Relaxed structures from a DFT study of Ta on Sb's site in Sb2Se3 (Pnma)

They can include metastable forms and reference structures, such as a clean host or a free molecule. Learned potentials proposed many of the starting structures, and made any amorphous part.

A periodic cell (Sb23Se36Ta, charge +1, atomic moments summing to 0.6 μB), relaxed in r2SCAN+rVV10 with forces of up to 0.15 eV/Å left:
60
Lattice="0 0 -11.609 0 -11.9659 0 -12.0115 0 0" pbc="T T T"
Se -10.014 -9.74 -11.28
Sb -4.265 -0.699 -11.25
Sb -4.259 -8.716 -11.215
Sb -4.326 -4.69 -11.186
Se -10.542 -5.17 -10.883
Se -10.508 -1.327 -10.938
Se -6.844 -0.517 -10.385
Se -6.743 -8.861 -10.315
Se -6.729 -4.754 -10.15
Sb -11.515 -11.213 -9.654
Sb -11.79 -3.203 -9.618
Se -3.501 -10.752 -9.396
Sb -11.646 -7.067 -9.367
Se -3.561 -6.779 -9.409
Se -3.652 -2.678 -9.384
Se -9.472 -11.197 -7.953
Se -9.418 -7.245 -8.009
Se -9.575 -3.176 -8.022
Sb -5.657 -10.726 -7.777
Sb -5.706 -6.754 -7.76
Sb -5.79 -2.739 -7.728
Se -0.581 -5.351 -7.46
Se -0.66 -9.17 -7.206
Se -0.698 -1.169 -7.237
Se -4.463 -8.734 -6.466
Se -4.528 -4.714 -6.505
Se -4.539 -0.751 -6.392
Sb -10.239 -5.205 -6.224
Sb -10.311 -1.258 -6.211
Sb -10.276 -9.238 -6.149
Sb -1.718 -11.163 -5.368
Sb -1.738 -7.227 -5.295
Se -7.52 -10.73 -5.178
Se -7.526 -6.778 -5.161
Sb -1.803 -3.115 -5.206
Se -7.581 -2.751 -5.122
Se -11.364 -7.142 -4.255
Se -11.38 -3.27 -4.334
Se -11.376 -11.166 -4.239
Sb -6.305 -8.779 -3.781
Sb -6.405 -4.776 -3.767
Sb -6.414 -0.743 -3.761
Se -2.498 -9.141 -3.514
Se -2.557 -5.157 -3.471
Se -2.494 -1.182 -3.494
Se -8.459 -8.84 -2.226
Se -8.589 -4.756 -2.24
Se -8.564 -0.584 -2.084
Sb -0.284 -9.13 -2.033
Sb -0.397 -5.171 -1.921
Sb -0.288 -1.161 -1.868
Se -5.393 -10.704 -1.567
Se -5.383 -6.726 -1.51
Se -5.388 -2.756 -1.53
Se -1.473 -11.12 -0.622
Se -1.481 -7.199 -0.559
Se -1.565 -3.115 -0.561
Sb -7.773 -6.745 -0.459
Ta -7.699 -10.665 -0.447
Sb -7.762 -2.727 -0.434

A periodic cell (Sb23Se36Ta, charge -1, atomic moments summing to 0.6 μB), relaxed in r2SCAN+rVV10 with forces of up to 0.16 eV/Å left:
60
Lattice="0 0 -11.609 0 -11.9659 0 -12.0115 0 0" pbc="T T T"
Sb -4.182 -0.784 -11.314
Sb -4.192 -8.805 -11.244
Sb -4.291 -4.775 -11.235
Se -10.408 -1.504 -11.008
Se -10.475 -5.455 -10.89
Se -6.695 -8.979 -10.369
Se -6.769 -0.622 -10.439
Se -6.693 -4.857 -10.188
Sb -11.656 -3.361 -9.756
Sb -11.527 -10.533 -9.648
Se -3.46 -10.845 -9.432
Sb -11.81 -7.415 -9.39
Se -3.531 -6.866 -9.432
Se -3.595 -2.781 -9.416
Se -9.585 -7.187 -7.956
Se -9.543 -3.15 -7.993
Se -9.494 -10.944 -7.947
Sb -5.622 -10.821 -7.793
Sb -5.684 -6.838 -7.8
Sb -5.714 -2.834 -7.768
Se -0.703 -1.088 -7.18
Se -0.7 -5.089 -7.104
Se -0.657 -9.056 -7
Se -4.381 -8.818 -6.545
Se -4.471 -4.819 -6.531
Se -4.434 -0.844 -6.46
Sb -10.302 -5.08 -6.177
Sb -10.32 -1.129 -6.245
Sb -10.232 -9.093 -6.047
Sb -1.744 -11.179 -5.198
Se -7.389 -10.84 -5.212
Sb -1.755 -7.054 -5.244
Se -7.448 -6.887 -5.202
Sb -1.72 -3.057 -5.234
Se -7.488 -2.828 -5.149
Se -11.355 -11.115 -4.165
Se -11.321 -3.085 -4.219
Se -11.404 -7.038 -4.127
Sb -6.168 -8.85 -3.873
Sb -6.354 -4.85 -3.77
Sb -6.251 -0.866 -3.788
Se -2.519 -9.077 -3.452
Se -2.509 -5.038 -3.398
Se -2.425 -1.109 -3.373
Se -8.306 -8.937 -2.319
Se -8.559 -4.853 -2.279
Se -8.437 -0.698 -2.182
Sb -0.312 -9.089 -2.037
Sb -0.313 -5.119 -1.889
Sb -0.151 -1.103 -1.715
Se -5.247 -10.815 -1.626
Se -5.316 -2.87 -1.593
Se -5.324 -6.805 -1.542
Se -1.425 -11.018 -0.504
Ta -7.566 -10.751 -0.526
Se -1.47 -7.133 -0.535
Sb -7.739 -6.819 -0.508
Se -1.505 -3.085 -0.508
Sb -7.767 -2.752 -0.473
Se -9.906 -10.012 -0.018

A periodic cell (Sb23Se36Ta, charge -1, atomic moments summing to 0.5 μB), relaxed in r2SCAN+rVV10 with forces of up to 0.12 eV/Å left:
60
Lattice="0 0 -11.609 0 -11.9659 0 -12.0115 0 0" pbc="T T T"
Se -10.424 -8.88 -11.155
Sb -4.338 -4.985 -11.164
Se -10.462 -5.062 -11.075
Sb -4.188 -8.998 -10.964
Se -10.656 -1.07 -10.963
Sb -3.237 -0.9 -10.736
Se -6.793 -9.184 -10.425
Se -6.758 -0.731 -10.425
Se -6.71 -4.869 -10.147
Sb -0.66 -11.546 -9.999
Sb -11.698 -7.079 -9.859
Sb -11.742 -3.136 -9.793
Se -3.649 -7 -9.324
Se -3.59 -10.808 -9.081
Se -3.375 -2.978 -9.097
Se -9.539 -3.042 -8.154
Se -9.479 -10.965 -8.081
Se -9.521 -7.036 -8.136
Sb -5.698 -2.897 -7.649
Sb -6.723 -10.649 -7.518
Sb -5.898 -6.963 -7.438
Se -0.636 -9.019 -7.276
Se -0.671 -5.009 -7.285
Se -0.63 -1.038 -7.297
Se -4.511 -4.931 -6.46
Sb -10.26 -5.058 -6.392
Sb -10.218 -1.027 -6.357
Sb -10.228 -9.013 -6.321
Se -4.557 -8.871 -6.33
Se -4.583 -0.961 -6.283
Sb -1.721 -7.094 -5.45
Sb -1.692 -10.95 -5.368
Sb -1.762 -3.034 -5.403
Se -7.545 -7.013 -5.101
Se -7.568 -2.984 -5.138
Se -7.601 -10.919 -5.031
Se -11.308 -11.021 -4.348
Se -11.367 -6.943 -4.327
Se -11.39 -3.035 -4.304
Sb -6.169 -1.07 -4.022
Sb -6.175 -8.901 -3.813
Se -2.374 -8.983 -3.564
Se -2.575 -5.02 -3.601
Se -2.452 -1.031 -3.581
Sb -6.332 -4.91 -3.543
Se -8.586 -4.987 -2.234
Sb -0.377 -5.023 -2.163
Sb -0.219 -1.102 -2.168
Se -8.316 -9.147 -2.089
Se -8.429 -0.682 -2.069
Sb -0.072 -8.85 -1.972
Se -5.055 -11.036 -1.769
Se -5.372 -2.991 -1.605
Se -5.35 -6.894 -1.48
Se -1.468 -10.877 -0.878
Se -1.522 -7.003 -0.692
Se -1.502 -3.001 -0.7
Ta -7.121 -11.062 -0.646
Sb -7.824 -6.996 -0.455
Sb -7.657 -2.808 -0.367

A periodic cell (Sb47Se72Ta, charge +2), relaxed in r2SCAN+rVV10:
120
Lattice="0 11.9659 11.609 0 11.9659 -11.609 -12.0115 0 11.609" pbc="T T T"
Se -0.647 10.964 -7.303
Se -0.652 14.96 -7.299
Sb -1.731 8.967 -5.337
Sb -1.722 12.96 -5.325
Sb -6.341 10.98 -3.76
Se -2.562 6.983 -3.548
Se -2.526 10.97 -3.528
Se -2.531 14.947 -3.528
Se -8.53 10.97 -2.233
Sb -0.33 3 -1.979
Sb -0.402 6.984 -1.981
Sb -0.363 10.966 -1.954
Sb -0.364 14.949 -1.961
Sb -0.403 18.933 -1.98
Se -5.37 12.964 -1.454
Se -5.373 16.963 -1.45
Se -5.374 8.978 -1.445
Se -1.548 4.966 -0.606
Se -1.556 8.979 -0.593
Se -1.543 12.96 -0.589
Se -1.555 16.941 -0.595
Se -1.55 20.957 -0.604
Sb -7.779 8.955 -0.414
Sb -7.77 12.969 -0.439
Sb -4.291 6.979 0.402
Sb -4.291 18.975 0.396
Sb -4.258 10.978 0.491
Sb -4.259 14.97 0.488
Se -10.47 10.966 0.628
Se -6.675 6.928 1.475
Se -6.653 10.962 1.544
Se -6.65 14.978 1.546
Sb -11.66 12.969 1.97
Se -3.559 4.934 2.271
Se -3.509 8.962 2.283
Se -3.48 12.972 2.315
Se -3.51 16.979 2.277
Se -3.56 21.008 2.273
Se -9.488 12.967 3.549
Se -9.479 8.976 3.556
Se -9.48 16.951 3.557
Sb -5.708 8.941 3.76
Sb -5.722 12.97 3.755
Sb -5.706 17.008 3.756
Sb -5.742 4.953 3.96
Sb -5.747 20.991 3.961
Se -0.645 6.964 4.317
Se -0.646 10.958 4.319
Se -0.647 14.965 4.322
Se -0.638 18.959 4.309
Se -4.497 6.92 5.146
Se -4.497 19.023 5.144
Se -4.454 2.965 5.221
Se -4.55 10.939 5.185
Se -4.556 15 5.184
Se -4.453 22.969 5.223
Sb -10.283 10.973 5.347
Sb -10.277 6.98 5.362
Sb -10.289 14.958 5.35
Sb -10.281 18.948 5.365
Sb -1.736 8.983 6.245
Sb -1.737 12.961 6.25
Sb -1.73 16.945 6.242
Sb -1.737 4.989 6.273
Se -7.586 12.968 6.38
Se -7.517 1 6.461
Se -7.522 4.969 6.458
Se -7.583 8.959 6.474
Se -7.584 16.974 6.474
Se -7.518 20.959 6.457
Se -11.374 5.002 7.308
Se -11.371 8.975 7.327
Se -11.359 12.963 7.329
Se -11.377 16.95 7.332
Sb -6.302 10.967 7.597
Sb -6.299 14.961 7.592
Sb -6.343 2.982 7.848
Sb -6.344 6.982 7.847
Sb -6.342 18.942 7.846
Se -2.499 14.97 8.046
Se -2.564 6.98 8.063
Se -2.506 10.957 8.051
Se -8.536 2.997 9.371
Se -8.529 6.98 9.371
Se -8.531 18.951 9.369
Se -8.376 11.216 9.518
Se -8.37 14.723 9.522
Sb -0.335 10.952 9.631
Se -5.091 12.966 9.823
Se -5.335 8.963 10.09
Se -5.332 16.971 10.101
Ta -7.163 12.967 10.914
Se -1.484 12.963 10.988
Sb -7.718 9.004 11.147
Sb -7.777 5.005 11.194
Sb -7.718 16.932 11.15
Sb -4.184 10.943 12.127
Sb -4.179 15.007 12.115
Se -10.47 3.001 12.236
Se -10.478 6.993 12.226
Se -10.459 10.973 12.247
Se -10.455 14.95 12.242
Se -10.478 18.935 12.226
Se -6.75 11.199 12.817
Se -6.743 14.738 12.813
Se -6.678 7.043 13.075
Sb -11.646 5 13.6
Sb -11.652 8.989 13.592
Sb -11.645 12.968 13.589
Sb -11.643 16.943 13.589
Sb -11.649 20.936 13.601
Se -3.506 12.968 13.895
Se -9.491 8.974 15.178
Se -9.483 12.963 15.184
Se -9.482 16.948 15.174
Sb -5.679 12.968 15.559
Sb -10.277 10.971 16.982
Sb -10.276 14.957 16.981
Se -11.377 8.958 18.915
Se -11.377 12.964 18.921

A periodic cell (Sb47Se72Ta), relaxed in r2SCAN+rVV10:
120
Lattice="0 11.9659 11.609 0 11.9659 -11.609 -12.0115 0 11.609" pbc="T T T"
Se -0.607 14.786 -7.365
Se -0.645 10.782 -7.285
Sb -1.758 8.833 -5.263
Sb -1.718 12.751 -5.333
Sb -6.323 10.965 -3.737
Se -2.54 14.811 -3.582
Se -2.61 6.919 -3.451
Se -2.473 10.894 -3.476
Se -8.518 10.965 -2.224
Sb -0.348 14.8 -2.146
Sb -0.391 2.836 -1.988
Sb -0.391 6.864 -1.992
Sb -0.279 18.74 -1.882
Sb -0.243 10.877 -1.784
Se -5.365 8.968 -1.456
Se -5.355 12.952 -1.467
Se -5.38 16.966 -1.498
Se -1.534 4.845 -0.585
Se -1.566 8.925 -0.562
Se -1.463 12.932 -0.575
Se -1.448 16.727 -0.618
Se -1.52 20.726 -0.602
Sb -7.753 8.947 -0.387
Sb -7.752 12.977 -0.447
Sb -4.316 19.084 0.337
Sb -4.276 6.975 0.43
Sb -4.222 10.96 0.464
Sb -4.225 15.012 0.453
Se -10.472 10.725 0.648
Se -6.665 6.938 1.478
Se -6.61 10.953 1.541
Se -6.611 14.984 1.526
Sb -11.661 12.763 2.018
Se -3.617 21.109 2.136
Se -3.564 4.919 2.249
Se -3.425 12.969 2.243
Se -3.457 17.053 2.183
Se -3.488 8.946 2.284
Se -9.457 12.762 3.535
Se -9.456 16.817 3.516
Se -9.502 8.745 3.58
Sb -5.638 17.01 3.706
Sb -5.681 8.954 3.774
Sb -5.62 12.98 3.755
Sb -5.728 4.953 3.923
Sb -5.715 21.005 3.895
Se -0.634 6.816 4.317
Se -0.689 10.887 4.336
Se -0.67 14.879 4.525
Se -0.717 18.805 4.457
Se -4.416 15.03 5.055
Se -4.444 19.06 5.085
Se -4.454 2.952 5.185
Se -4.488 6.906 5.153
Se -4.498 10.945 5.181
Se -4.448 22.971 5.193
Sb -10.266 10.809 5.326
Sb -10.227 18.812 5.285
Sb -10.337 6.873 5.431
Sb -10.272 14.796 5.351
Sb -1.705 4.886 6.228
Sb -1.699 8.826 6.197
Sb -1.773 12.725 6.338
Se -7.479 13.032 6.364
Sb -1.777 16.805 6.356
Se -7.477 17.005 6.376
Se -7.508 20.972 6.424
Se -7.497 0.979 6.459
Se -7.527 4.955 6.45
Se -7.545 8.998 6.476
Se -11.319 12.822 7.271
Se -11.324 16.788 7.254
Se -11.366 8.839 7.374
Se -11.451 4.887 7.515
Sb -6.175 15.02 7.608
Sb -6.322 11.016 7.712
Sb -6.355 7.001 7.844
Sb -6.323 18.976 7.779
Sb -6.354 2.987 7.852
Se -2.444 6.818 8.05
Se -2.52 10.746 8.093
Se -2.58 14.79 8.13
Se -8.287 14.914 9.24
Se -8.563 6.953 9.34
Se -8.506 18.976 9.326
Se -8.535 2.972 9.378
Se -8.467 11.194 9.425
Sb -0.323 10.786 9.658
Se -5.362 13.069 9.937
Se -5.41 9.008 10.024
Se -5.312 16.999 10.085
Se -1.519 12.719 11.036
Sb -7.751 16.933 11.042
Sb -7.857 9.068 11.087
Ta -7.569 13.042 11.066
Sb -7.751 5.05 11.21
Se -9.869 14.047 11.548
Sb -4.366 11.118 11.985
Sb -4.215 15.029 12.013
Se -10.479 6.793 12.216
Se -10.453 10.643 12.167
Se -10.48 2.79 12.254
Se -10.494 18.634 12.271
Se -6.922 11.216 12.809
Se -6.716 14.816 12.825
Se -6.697 7.064 13.037
Sb -11.692 8.818 13.463
Sb -11.467 13.368 13.505
Sb -11.64 20.644 13.529
Sb -11.647 4.795 13.585
Se -3.576 12.977 13.827
Sb -11.799 16.491 13.812
Se -9.513 8.878 15.14
Se -9.465 12.993 15.236
Se -9.566 16.754 15.208
Sb -5.707 12.97 15.55
Sb -10.329 10.795 16.971
Sb -10.228 14.838 17.074
Se -11.326 8.836 18.854
Se -11.406 12.799 19.002

A periodic cell (Sb47Se72Ta, charge -2), relaxed in r2SCAN+rVV10:
120
Lattice="0 11.9659 11.609 0 11.9659 -11.609 -12.0115 0 11.609" pbc="T T T"
Sb -0.575 12.442 -10.042
Se -0.663 10.977 -7.255
Se -0.665 14.983 -7.242
Se -4.409 10.907 -6.223
Sb -1.663 12.978 -5.37
Sb -1.772 9.059 -5.334
Sb -6.191 10.947 -3.857
Se -2.546 6.99 -3.542
Se -2.482 11.005 -3.495
Se -2.481 14.934 -3.489
Se -8.484 11.038 -2.289
Sb -0.313 7.109 -2.118
Sb -0.29 18.834 -2.116
Sb -0.295 10.995 -1.986
Sb -0.282 14.936 -2.013
Sb -0.064 3.183 -1.873
Se -5.348 9.008 -1.54
Se -5.352 13.023 -1.465
Se -5.354 17.025 -1.484
Se -1.499 5.044 -0.671
Se -1.414 20.917 -0.691
Se -1.5 9.014 -0.629
Se -1.475 12.975 -0.574
Se -1.462 16.92 -0.609
Sb -7.723 8.94 -0.477
Sb -7.746 12.9 -0.424
Sb -4.247 6.911 0.51
Sb -4.238 10.94 0.488
Sb -4.265 15.011 0.459
Sb -4.21 19.144 0.508
Se -10.54 10.953 0.563
Se -6.685 6.975 1.404
Se -6.649 10.974 1.47
Se -6.625 15.019 1.547
Se -3.496 17.067 2.238
Se -3.616 4.97 2.308
Se -3.501 8.972 2.286
Se -3.48 12.973 2.263
Se -3.465 1.215 2.443
Se -3.351 20.964 2.447
Se -9.586 13.016 3.416
Se -9.518 16.94 3.445
Se -9.466 9.038 3.469
Sb -5.731 13.049 3.73
Sb -5.693 17.042 3.774
Sb -5.627 8.93 3.988
Sb -5.686 21.087 4.101
Sb -6.218 4.6 4.32
Se -0.64 10.962 4.29
Se -0.622 14.993 4.313
Se -0.626 19.01 4.302
Se -0.675 6.952 4.363
Sb -10.181 11.089 5.143
Se -4.508 15.035 5.108
Se -4.498 11.064 5.191
Sb -10.205 14.893 5.193
Sb -10.24 18.868 5.239
Se -4.467 18.992 5.164
Se -4.382 7.172 5.336
Se -4.384 3.05 5.357
Sb -10.286 7.085 5.362
Sb -1.696 4.895 6.223
Sb -1.808 8.861 6.228
Sb -1.719 16.973 6.235
Se -7.532 13.038 6.348
Sb -1.73 13.013 6.304
Se -7.539 16.991 6.438
Se -7.501 21.007 6.429
Se -7.556 9.033 6.491
Se -7.553 1.109 6.583
Se -7.559 4.973 6.596
Se -11.331 5.086 7.26
Se -11.315 12.985 7.315
Se -11.382 9.007 7.376
Se -11.371 16.951 7.378
Sb -6.258 11.06 7.591
Sb -6.298 14.983 7.722
Sb -6.307 18.919 7.85
Sb -6.24 7.183 7.973
Se -2.479 10.973 8.047
Se -2.407 15.024 8.047
Sb -6.234 3.095 8.069
Se -2.518 6.979 8.093
Se -8.528 18.983 9.297
Se -8.479 3.067 9.432
Se -8.52 7.036 9.355
Sb -0.191 10.831 9.389
Se -8.379 11.296 9.471
Se -8.36 14.764 9.49
Se -5.004 12.964 9.755
Se -5.299 9.059 9.976
Se -5.318 17.015 9.995
Se -1.447 13.083 10.725
Ta -7.053 12.935 10.894
Sb -7.668 16.944 11.12
Sb -7.79 5.152 11.169
Sb -7.583 9.275 11.203
Se -10.483 3.173 12.097
Se -10.449 7.073 12.192
Sb -4.042 15.008 12.208
Se -10.372 18.881 12.212
Se -10.47 10.964 12.28
Se -10.392 14.949 12.28
Sb -3.118 11.077 12.409
Se -6.698 11.33 12.742
Se -6.685 14.788 12.694
Se -6.621 7.17 13.063
Sb -11.733 5.041 13.334
Sb -11.634 20.883 13.416
Sb -11.636 16.944 13.543
Sb -11.69 9.002 13.574
Sb -11.67 12.969 13.569
Se -9.5 8.941 15.159
Se -9.488 12.966 15.212
Se -9.476 17.008 15.195
Sb -6.336 13.608 15.871
Sb -10.304 10.965 16.99
Sb -10.244 15.01 16.958
Se -11.329 12.96 18.898
Se -11.382 8.943 18.965

A periodic cell (Sb47Se72Ta, charge -1, atomic moments summing to 0.6 μB), relaxed in r2SCAN+rVV10:
120
Lattice="0 11.9659 11.609 0 11.9659 -11.609 -12.0115 0 11.609" pbc="T T T"
Se -0.628 10.818 -7.254
Se -0.596 14.809 -7.307
Sb -1.714 12.77 -5.28
Sb -1.744 8.871 -5.22
Sb -6.331 10.976 -3.734
Se -2.535 14.818 -3.532
Se -2.591 6.971 -3.401
Se -2.451 10.906 -3.43
Se -8.51 10.977 -2.187
Sb -0.322 14.81 -2.105
Sb -0.357 2.875 -1.936
Sb -0.374 6.89 -1.947
Sb -0.279 18.756 -1.84
Sb -0.206 10.899 -1.694
Se -5.378 16.961 -1.454
Se -5.366 8.979 -1.431
Se -5.348 12.96 -1.42
Se -1.434 16.733 -0.571
Se -1.515 20.758 -0.566
Se -1.52 4.89 -0.548
Se -1.56 8.947 -0.511
Se -1.474 12.944 -0.544
Sb -7.757 8.951 -0.375
Sb -7.737 12.975 -0.392
Sb -4.293 19.07 0.416
Sb -4.283 6.972 0.472
Sb -4.233 10.962 0.494
Sb -4.234 15.004 0.499
Se -10.467 10.761 0.687
Se -6.673 6.933 1.512
Se -6.617 10.951 1.575
Se -6.61 14.978 1.579
Sb -11.645 12.795 2.071
Se -3.573 4.908 2.25
Se -3.457 17.049 2.236
Se -3.592 21.088 2.182
Se -3.5 8.946 2.314
Se -3.422 12.96 2.282
Se -9.488 8.773 3.612
Se -9.442 12.802 3.581
Se -9.451 16.855 3.576
Sb -5.678 8.948 3.836
Sb -5.616 12.975 3.798
Sb -5.638 17.007 3.785
Sb -5.707 4.947 3.928
Sb -5.678 21.004 3.87
Se -0.632 6.842 4.388
Se -0.709 10.909 4.4
Se -0.706 18.837 4.482
Se -0.686 14.923 4.592
Se -4.396 15.019 5.092
Se -4.448 19.062 5.142
Se -4.446 2.942 5.199
Se -4.485 6.9 5.191
Se -4.484 10.934 5.22
Se -4.44 22.982 5.204
Sb -10.221 18.849 5.35
Sb -10.253 10.822 5.369
Sb -10.259 14.822 5.404
Sb -10.331 6.897 5.469
Sb -1.709 4.904 6.286
Sb -1.704 8.861 6.257
Sb -1.775 12.77 6.402
Se -7.451 13.034 6.415
Sb -1.773 16.839 6.394
Se -7.451 17 6.418
Se -7.514 0.983 6.483
Se -7.53 4.943 6.474
Se -7.536 8.99 6.514
Se -7.523 20.99 6.461
Se -11.308 12.842 7.316
Se -11.324 16.808 7.313
Se -11.336 8.87 7.386
Se -11.437 4.938 7.534
Sb -6.149 15.011 7.696
Sb -6.314 11.018 7.784
Sb -6.327 18.996 7.801
Sb -6.359 2.981 7.864
Sb -6.378 6.989 7.898
Se -2.452 6.829 8.11
Se -2.525 10.784 8.152
Se -2.557 14.843 8.184
Se -8.293 14.925 9.269
Se -8.531 2.969 9.414
Se -8.568 6.956 9.392
Se -8.492 11.18 9.436
Se -8.512 18.984 9.353
Sb -0.313 10.812 9.692
Se -5.315 13.023 9.99
Se -5.398 8.996 10.052
Se -5.333 17.004 10.107
Se -1.492 12.778 11.062
Ta -7.648 13.062 11.059
Sb -7.762 16.94 11.092
Sb -7.76 5.05 11.216
Sb -7.809 9.135 11.182
Se -9.926 14.02 11.597
Sb -4.249 11.103 11.884
Sb -4.235 14.99 11.984
Se -10.453 10.666 12.242
Se -10.468 2.832 12.298
Se -10.474 6.818 12.272
Se -10.495 18.66 12.32
Se -6.815 11.249 12.78
Se -6.718 14.818 12.839
Se -6.685 7.068 13.089
Sb -11.709 8.834 13.511
Sb -11.638 4.824 13.638
Sb -11.539 13.413 13.551
Sb -11.637 20.673 13.578
Se -3.549 12.967 13.81
Sb -11.832 16.517 13.853
Se -9.527 8.912 15.193
Se -9.578 16.757 15.228
Se -9.506 13.008 15.259
Sb -5.665 12.965 15.506
Sb -10.331 10.848 17.002
Sb -10.227 14.868 17.104
Se -11.333 8.863 18.917
Se -11.405 12.835 19.054

A periodic cell (Sb47Se72Ta, charge +1, atomic moments summing to 0.6 μB), relaxed in r2SCAN+rVV10:
120
Lattice="0 11.9659 11.609 0 11.9659 -11.609 -12.0115 0 11.609" pbc="T T T"
Se -0.627 10.906 -7.343
Se -0.685 14.886 -7.197
Sb -1.711 12.892 -5.381
Sb -1.789 8.898 -5.253
Sb -6.36 10.996 -3.764
Se -2.535 6.882 -3.567
Se -2.495 10.802 -3.526
Se -2.555 14.771 -3.486
Se -8.52 11.017 -2.2
Sb -0.325 14.803 -2.055
Sb -0.35 2.942 -1.967
Sb -0.397 6.872 -1.961
Sb -0.325 10.816 -1.884
Sb -0.39 18.827 -1.925
Se -5.368 16.985 -1.472
Se -5.37 9.012 -1.434
Se -5.338 12.993 -1.428
Se -1.573 4.914 -0.615
Se -1.574 8.829 -0.577
Se -1.495 12.764 -0.595
Se -1.447 16.746 -0.575
Se -1.558 20.901 -0.586
Sb -7.754 8.996 -0.403
Sb -7.727 13 -0.398
Sb -4.287 19.095 0.42
Sb -4.306 7.016 0.469
Sb -4.236 11.026 0.522
Sb -4.244 15.07 0.453
Se -10.478 11.005 0.619
Se -6.69 6.976 1.52
Se -6.621 10.997 1.592
Se -6.609 15.016 1.556
Sb -11.689 12.931 2.014
Se -3.549 4.938 2.241
Se -3.498 17.105 2.228
Se -3.63 21.129 2.169
Se -3.494 8.972 2.32
Se -3.429 13.004 2.287
Se -9.453 8.95 3.502
Se -9.501 12.959 3.562
Se -9.54 16.872 3.629
Sb -5.684 9.002 3.828
Sb -5.639 13.028 3.764
Sb -5.671 17.04 3.799
Sb -5.679 4.982 3.896
Sb -5.723 21.03 3.854
Se -0.524 18.764 4.044
Se -0.624 14.835 4.305
Se -0.694 10.825 4.399
Se -0.725 6.841 4.473
Se -4.449 15.074 5.112
Se -4.494 19.092 5.133
Se -4.453 2.967 5.203
Se -4.504 6.941 5.196
Se -4.545 10.989 5.243
Se -4.467 22.993 5.185
Sb -10.202 6.902 5.312
Sb -10.251 10.876 5.303
Sb -10.293 14.847 5.435
Sb -10.322 18.831 5.448
Sb -1.762 12.815 6.239
Sb -1.711 16.744 6.193
Sb -1.802 8.867 6.325
Sb -1.804 4.908 6.369
Se -7.537 13.089 6.398
Se -7.525 17.043 6.424
Se -7.529 1.015 6.471
Se -7.537 4.975 6.453
Se -7.593 9.017 6.493
Se -7.559 21.016 6.454
Se -11.322 8.797 7.146
Se -11.322 4.931 7.203
Se -11.368 12.814 7.33
Se -11.439 16.823 7.45
Sb -6.277 15.051 7.739
Sb -6.401 7.016 7.827
Sb -6.418 11.088 7.777
Sb -6.368 19.016 7.809
Sb -6.36 3.003 7.85
Se -2.508 14.922 8.027
Se -2.567 10.927 8.098
Se -2.599 6.878 8.173
Se -8.419 14.968 9.341
Se -8.532 2.993 9.398
Se -8.568 6.975 9.376
Se -8.546 19.03 9.367
Se -8.577 11.245 9.48
Sb -0.381 10.901 9.64
Se -5.408 9.054 10.032
Se -5.415 13.072 10.006
Se -5.381 17.039 10.105
Se -1.548 12.955 10.981
Ta -7.739 13.102 11.079
Sb -7.77 17.002 11.145
Sb -7.76 5.05 11.173
Sb -7.755 9.096 11.168
Sb -4.307 11.122 11.876
Se -10.002 14.132 11.899
Sb -4.282 15 12.007
Se -10.482 2.959 12.246
Se -10.501 6.847 12.269
Se -10.498 10.607 12.301
Se -10.499 18.933 12.266
Se -6.852 11.276 12.777
Se -6.759 14.866 12.87
Se -6.699 7.111 13.045
Sb -11.48 12.713 13.549
Sb -11.672 4.881 13.617
Sb -11.66 20.969 13.568
Sb -11.759 8.743 13.653
Se -3.566 12.997 13.8
Sb -11.59 17.028 13.797
Se -9.352 16.757 15.121
Se -9.586 8.808 15.253
Se -9.443 12.741 15.257
Sb -5.674 12.993 15.498
Sb -10.257 14.825 16.992
Sb -10.319 10.827 17.068
Se -11.394 12.891 18.922
Se -11.447 8.861 19.027

A periodic cell (Sb23Se36Ta), relaxed in r2SCAN+rVV10 with forces of up to 0.12 eV/Å left:
60
Lattice="0 0 -11.609 0 -11.9659 0 -12.0115 0 0" pbc="T T T"
Sb -4.345 -4.818 -11.29
Sb -4.182 -8.822 -11.232
Sb -4.341 -0.825 -11.237
Se -10.461 -1.448 -11.048
Se -10.518 -5.398 -10.943
Se -6.699 -9.022 -10.384
Se -6.89 -0.695 -10.384
Se -6.726 -4.899 -10.191
Sb -11.7 -3.32 -9.793
Sb -11.53 -10.589 -9.738
Sb -11.819 -7.404 -9.453
Se -3.518 -10.881 -9.418
Se -3.547 -6.897 -9.444
Se -3.635 -2.789 -9.435
Se -9.502 -10.956 -7.984
Se -9.593 -7.184 -8.03
Se -9.576 -3.132 -8.044
Sb -5.677 -10.842 -7.758
Sb -5.714 -6.862 -7.836
Sb -5.756 -2.862 -7.767
Se -0.728 -5.088 -7.176
Se -0.721 -1.074 -7.233
Se -0.676 -9.061 -7.093
Se -4.503 -4.845 -6.565
Se -4.42 -8.844 -6.547
Se -4.491 -0.878 -6.439
Sb -10.338 -1.119 -6.291
Sb -10.335 -5.071 -6.239
Sb -10.258 -9.087 -6.133
Sb -1.751 -11.158 -5.264
Sb -1.771 -7.03 -5.302
Sb -1.748 -3.031 -5.29
Se -7.449 -10.862 -5.214
Se -7.49 -6.9 -5.22
Se -7.546 -2.869 -5.161
Se -11.353 -3.09 -4.276
Se -11.376 -11.093 -4.216
Se -11.439 -7.024 -4.17
Sb -6.201 -8.861 -3.935
Sb -6.38 -4.879 -3.793
Sb -6.306 -0.906 -3.822
Se -2.551 -9.074 -3.504
Se -2.559 -5.034 -3.466
Se -2.467 -1.092 -3.435
Se -8.311 -8.979 -2.331
Se -8.595 -4.906 -2.307
Se -8.465 -0.726 -2.156
Sb -0.364 -9.067 -2.1
Sb -0.373 -5.096 -1.945
Sb -0.213 -1.092 -1.786
Se -5.336 -10.805 -1.667
Se -5.392 -2.897 -1.569
Se -5.346 -6.84 -1.54
Se -1.509 -7.112 -0.583
Se -1.562 -3.054 -0.554
Se -1.444 -11.001 -0.526
Ta -7.551 -10.823 -0.508
Sb -7.769 -6.887 -0.524
Sb -7.866 -2.867 -0.504
Se -9.875 -9.924 -0.055
